[PBEsol] CsCl-type AgSc: lattice constant a = 3.382 Å, density = 6.560 g/cm³, mean distance to the nearest neighbour = 2.929 Å, shortest distance from Ag to its first shell of neighbours = 2.929 Å, longest distance from Ag to its first shell of neighbours = 2.929 Å; vs measured: a = 3.412 Å (experimental lattice constant quoted from earlier work)